## BaBi₂MgSb₂ (Cm)
PET-OMAD-S (machine-learned potential) results
frequency of the lowest Γ-point optical mode (negative values denote imaginary frequencies): 41.39 cm^-1

## SrCuP (P63/mmc)
PBEsol results
atomic volume: 20.0 Å^3/atom

## C, two-dimensional crystal
WC results
frequency of the lowest Γ-point optical mode (negative values denote imaginary frequencies): 877.4 cm^-1

## BrNV (Cmmm)
PET-OMat-S (machine-learned potential) results
atomic volume: 15.2 Å^3/atom

## S₂Ti (P-3m1), biaxially strained by +3% in the (0001) plane
GFN1-xTB (tight binding) results
remark: doubtful: it relaxed to a cell whose proportions differ from the given one's by over 8%
atomic volume: 18.0 Å^3/atom
experimental value: unstrained S2Ti (P-3m1): volume = 19.14 Å³/atom (diffraction)

## N₂OSiZr (Cc)
SevenNet-0+D3(BJ) (machine-learned potential) results
atomic volume: 15.7 Å^3/atom

## SbTe₄V, two-dimensional crystal, uniaxial strain ε_yy = +3%, y in-plane and ⊥ shortest lattice vector
PBE results
average DOS within approximately ±0.2 eV of the Fermi level: 0.482 states/eV per atom
degree of spin polarisation around E_F: 22.86 %
maximum local spin moment: 1.351 μ_B
σ_2D (uniaxial, tensile positive): 1.275 N/m

## TiW4 (C2/m), -1.5% uniaxial strain along [010]
PBE results
atomic volume: 16.0 Å^3/atom

## demicheleite-(Br) (BiBrS)
revPBE+D3(BJ) results
hole effective mass m_h* harmonically averaged over directions: 0.905 mₑ

## CaCd₂PSb (P3m1)
MACE-MPA-0 (machine-learned potential) results
single-crystal elastic constant C44: 20.51 GPa

## Ba₂O₆SnTi (P4/mmm), biaxially strained by +1% in the (001) plane
r²SCANh results
calculated minimum direct band gap: 3.243 eV

## MnCoFe3Ni3 (P-4m2)
PBE results
remark: not the ground state
density ρ: 8.273 g/cc
mean nearest-neighbor separation: 2.485 Å
a: 3.531 Å
unit-cell parameter c: 7.364 Å
Fe-site bond length averaged over the 12 nearest neighbours: 2.547 Å

## VMoSi (P-62m), at 3 GPa
PBE results
average DOS within approximately ±0.2 eV of the Fermi level: 0.494 states/eV per atom

## CsSrBr3 (Pnma), -2.25% uniaxial strain along [010]
PBEsol results
atomic volume: 39.2 Å^3/atom

## cubic BAs (F-43m), at 3 GPa
GFN1-xTB (tight binding) results
atomic volume: 12.8 Å^3/atom
experimental value: BAs (F-43m) at ambient pressure: volume = 13.63 Å³/atom (diffraction)

## CdZnGe2O6 (R3), on the lattice of CdZnSn2O6
HSE06@PBE results
calculated energy band gap: 2.41 eV

## BeZnSeTe (P3m1), +1.5% biaxial strain in the (0001) plane
GLLB-SC results
electron effective mass: 0.26 mₑ

## FMg₂ScSe₃ (P-6m2), biaxially strained by -1.5% in the (0001) plane
PBE results
strain energy per atom: 4.834 meV atom⁻¹
mean in-plane stress (negative in compression): -2.723 GPa

## AgInO (F-43m)
RPBE results
calculated energy band gap: 0.00 eV

## MoVSe4 (Pc)
LDA results
magnetic moment per atom: 0.17 μB/atom

## GeMg₂O₆Sn (R3)
PBE results
ΔH_f: -2.10 eV atom⁻¹

## Cd₃HgS₂Se₂ (P3m1), biaxially strained by -1% in the (0001) plane
HSE06 results
calculated energy band gap: 0.88 eV

## AlIn₃N₆Sc₂ (Cm), biaxially strained by -1.2% in the (001) plane
PBE results
electron effective mass: 0.17 mₑ

## B₂NP (P3m1), [0001] axis strained uniaxially by +1%
HSEsol results
calculated minimum direct band gap: 1.718 eV

## rock-salt SSr
HSE06@PBE results
calculated energy band gap: 3.48 eV
experimental value: band gap = 4.1 eV (298 K)

## Al₃AsP₂ (P3m1), biaxially strained by +1.5% in the (10-10) plane
HSE06@PBE results
calculated energy band gap: 1.86 eV

## VHI (P63/mmc)
SevenNet-0 (machine-learned potential) results
atomic volume: 23.2 Å^3/atom

## STeZn₂ (R3m), [0001] axis strained uniaxially by +1.5%
MACE-MPA-0 (machine-learned potential) results
remark: without LO-TO splitting
highest phonon wavenumber at q = 0 (without LO–TO splitting): 251 cm^-1

## CrHfN₃Zr (P3m1)
PBE results
atomic volume: 10.8 Å^3/atom

## hcp Fe, biaxially strained by +1% in the (0001) plane
MEAM (force field) results
frequency of the lowest Γ-point optical mode (negative values denote imaginary frequencies): 131.6 cm^-1

## C₃Si₂Ti (P3m1), biaxially strained by -2.25% in the (0001) plane
LDA results
atomic volume: 10.6 Å^3/atom

## Nb₃Pb (Pm-3m)
PBEsol results
remark: doubtful: the k-mesh, or the interpolation on it, may be too coarse
average DOS within approximately ±0.2 eV of the Fermi level: 0.972 states/eV per atom
average band velocity magnitude at E_F: 3.385 10⁵ m/s